Computed values

Task: estimate the r2SCAN result for cubic CdHfPd2 in Fm-3m, No. 225.
Answer: E_f -0.6 eV/atom

Experiment gives SbNbO4 (stibiocolumbite, Pna21) a refractive index of 2.3977 (single crystal, at 589 nm, least principal value).
Q: What does PBEsol give for orthorhombic SbNbO4 in Cmc2_1, No. 36?
A: The onset energy of strong light absorption (abs. coeff. 10/μm) is 2.837 eV, the spectral reflectance at 589 nm is 22.66 %, the real part of the complex refractive index at 589 nm is 2.817, the Im(ñ) at 589 nm is 0.000, the real part of the complex refractive index at 193 nm is 1.992 and the Im(ñ) at 193 nm is 1.270.

Task: estimate the LDA result for AgAl in P21/m (remark: doubtful: it includes the strain energy of another functional's geometry).
Answer: E_f -0.1 eV/atom

Task: estimate the PET-OMat-S (machine-learned potential) result for IrRh2Ga3 in P4/mmm.
Answer: VRH shear modulus G 56.83 GPa, Hill Young's modulus EH 154.8 GPa, elastic constant C11 251.3 GPa, elastic constant C12 151.0 GPa, elastic constant C13 162.4 GPa and elastic constant C33 232.3 GPa

Q: What does HSE06 give for rhombohedral InBiTeSe in R3m, No. 160 (1 + 1 superlattice)?
A: The V/N is 31 Å³ per atom.

Task: estimate the PBEsol result for cubic ZrMnCoSn in F-43m, No. 216 (remark: doubtful: the cells may be in different spin or electronic states, so their differences needn't come from the stated change).
Answer: V/N 15 Å³ per atom

Q: What does SOGGA give for tetragonal BaMgSbH in P4/nmm, No. 129?
A: The E_f is -0.7 eV/atom.

Task: estimate the PET-OMat-S (machine-learned potential) result for full-Heusler Co2FeAl.
Answer: V/N 12 Å³ per atom

Q: What does HSE06+D3(BJ) give for trigonal NbVTe4 in P-3m1, No. 164 (1 + 1 superlattice)?
A: The calculated E_gap is 0.0 eV.

Task: estimate the r2SCAN result for tetragonal Nb4Cr2IrRh in P4/mmm, No. 123 (2 + 2 superlattice).
Answer: density of states within about 0.4 eV of the Fermi energy 0.735 states/eV per atom

Q: What does HSE06 give for monoclinic ordered NbMo2.5W2.5 in P2/m, No. 10 (1 + 1 superlattice)?
A: The density of states within about 0.4 eV of the Fermi energy is 0.376 states/eV per atom.

Task: estimate the HSE06 result for BaCaSeTe in P21/m.
Answer: calculated E_gap 2.3 eV

Q: What does mBEEF give for monoclinic HfZrFe7 in Cm, No. 8 (1 + 1 superlattice)?
A: The calculated E_gap is 0.0 eV.

Task: estimate the PET-MAD-S 1.6 (machine-learned potential) result for trigonal YCu3AsP in P-3m1, No. 164 (2 + 2 superlattice).
Answer: V/N 16 Å³ per atom

Q: What does SevenNet-l3i5+D3(BJ) (machine-learned potential) give for monoclinic Lu2TaNbO8 in C2, No. 5 (1 + 1 superlattice)?
A: The bulk modulus B is 161 GPa.

When TiS (P63/mmc) is measured, the volume is 15.18 Å³/atom (diffraction).
Q: What does PET-MAD-S 1.6 (machine-learned potential) give for hexagonal TiS in P6_3/mmc, No. 194?
A: The V/N is 15 Å³ per atom.